DFT results

Within PBE, Sr₂OI₂ (space group Cmmm, #65) is found to have a mean electron effective mass of 0.65 electron masses.
Within GFN1-xTB (tight binding), HfSi₂N₄ (space group R3m, #160) (biaxial ε∥ = -3%, (11-20) plane) is found to have a mean electron effective mass of 2.47 electron masses.
Within r2SCAN, cubic SrTiO3 (space group Pm-3m) is found to have a mean electron effective mass of 0.60 electron masses. In the lab, it shows an electron mass of 1.5 mₑ (a cyclotron mass, at a low temperature, by quantum oscillations, on electron-doped single crystals).
Within PBE, Y2Al5BN8 (space group P3m1) (on the lattice of Sc2Al5BN8) is found to have a mean electron effective mass of 0.41 electron masses.
Within r2SCAN, spinel Ni₂GeO₄ (biaxial ε∥ = +1.5%, (001) plane) (remark: doubtful) is found to have a mean electron effective mass of 0.35 electron masses.
SnSi4Ge5 (space group I-4) (-1% uniaxial strain along [100]) was studied in r2SCAN, where its mean electron effective mass equals 0.26 electron masses.
MgCd₂Zn₃O₆ (space group C222, #21) (biaxial ε∥ = +1%, (010) plane) was studied in PBEsol+D3, where its mean electron effective mass equals 0.12 electron masses.
Within r2SCAN, a sheet of ScTeCl (-1% uniaxial strain along a shortest lattice vector) is found to have a mean electron effective mass of 0.89 electron masses.